First-principles data

r²SCAN+rVV10 gives tetragonal ordered Cd₀.₅Hg₀.₅Te (P4/mmm, No. 123) a K_0 of 57 GPa. MACE-MPA-0 (machine-learned potential) predicts that zincblende GaAs (F4̄3m, No. 216) has a K_0 of 65 GPa. When it is measured, the bulk modulus is 75.4 GPa (zincblende). MACE-MPA-0+D3(BJ) (machine-learned potential) gives triclinic NbTaSe₅ (P1, No. 1) a K_0 of 40 GPa. PET-MAD-S 1.6 (machine-learned potential) predicts that rhombohedral Zn₄MgS₄Se (R3m, No. 160) has a K_0 of 68 GPa. EAM (force field) gives tetragonal NiPtCoFe₃ (P4mm, No. 99) (remark: doubtful: it relaxed to a cell whose proportions differ from the given one's by over 8%) a K_0 of 194 GPa. SevenNet-0 (machine-learned potential) gives tetragonal Au₂SrS₄ (I4₁/a, No. 88) a K_0 of 50 GPa. PET-OMAD-S (machine-learned potential) gives tetragonal MoTaN (I4̄m2, No. 119) a K_0 of 275 GPa. DFT (PBEsol) predicts that marcasite-type RuAs₂ (Pnnm, No. 58) has a K_0 of 170 GPa. MACE-MPA-0 (machine-learned potential) gives monoclinic WTaCSi (C2/m, No. 12) a K_0 of 258 GPa. PET-MAD-S 1.6 (machine-learned potential) gives hexagonal PtRu₉ (P6̄m2, No. 187) a K_0 of 266 GPa. DFT (PBEsol) gives CsBiO3 (Pm-3m) (on the lattice of RbBiO3) a K_0 of 117 GPa. DFT (PBEsol) predicts that cubic NaPF₆ (Fm3̄m, No. 225) has a K_0 of 22 GPa. rVV10 gives trigonal Ge₂BiInS₅ (P3m1, No. 156) a K_0 of 42 GPa. rev-vdW-DF2 gives cubic BP (F4̄3m, No. 216) (on the lattice of BAs) a K_0 of 74 GPa. In experiments on unstrained BP (F-43m), the bulk modulus is 173 GPa. rVV10 predicts that triclinic CuH₄VO₄ (P1̄, No. 2) has a K_0 of 35 GPa. DFT (PBE) predicts that trigonal ordered GaAs₀.₅Sb₀.₅ (P3m1, No. 156) has a K_0 of 51 GPa. MACE-MPA-0 (machine-learned potential) gives orthorhombic RuGe₂ (Cmce, No. 64) a K_0 of 137 GPa. DFT (r2SCAN) gives zincblende CdTe a K_0 of 41 GPa. In experiments on it, the bulk modulus is 42.4 GPa. PET-OMAD-S (machine-learned potential) gives monoclinic Ta₃ZrSi₄ (Pm, No. 6) a K_0 of 174 GPa. GFN1-xTB (tight binding) predicts that trigonal SnGe₃Si₈ (P3m1, No. 156) has a K_0 of 75 GPa. PET-OMat-S (machine-learned potential) gives rocksalt ZrN (Fm3̄m, No. 225) a K_0 of 238 GPa. In the lab, ZrN (Fm-3m) shows a bulk modulus of 216 GPa (single crystal, from measured single-crystal elastic constants). rev-vdW-DF2 gives 1T-HfS2 (P-3m1) a K_0 of 41 GPa. When it is measured, the bulk modulus is 31.9 GPa. MACE-MPA-0 (machine-learned potential) gives TiSiC2 (P-4m2) a K_0 of 159 GPa. SevenNet-0 (machine-learned potential) gives trigonal VSiC₂ (P3m1, No. 156) a K_0 of 199 GPa. r²SCAN+D3(BJ) gives wurtzite ZnSe (P6₃mc, No. 186) a K_0 of 68 GPa. Experimentally, ZnSe (F-43m) has a bulk modulus of 59.5 GPa. DFT (PBE) gives antifluorite Na₂S (Fm3̄m, No. 225) a K_0 of 28 GPa. When it is measured, the bulk modulus is 49.4 GPa (antifluorite, isothermal, literature value used as model input). DFT (PBEsol) gives tetragonal HgBaAsF (P4/nmm, No. 129) a K_0 of 50 GPa. DFT (r2SCAN) predicts that hexagonal ordered Ta₀.₈Nb₀.₂N (P6̄m2, No. 187) has a K_0 of 355 GPa. SevenNet-l3i5+D3(BJ) (machine-learned potential) gives tetragonal TaAlCa₂O₆ (P4/mmm, No. 123) a K_0 of 181 GPa. DFT (PBE) gives B2 MoTa a K_0 of 239 GPa. SevenNet-l3i5 (machine-learned potential) gives hexagonal CoPtSi (P6₃/mmc, No. 194) a K_0 of 273 GPa. rev-vdW-DF2 gives rhombohedral GaTe (R3m, No. 160) a K_0 of 24 GPa. Experimentally, GaTe (C2/m) has a bulk modulus of 36.1 GPa (high-pressure diffraction).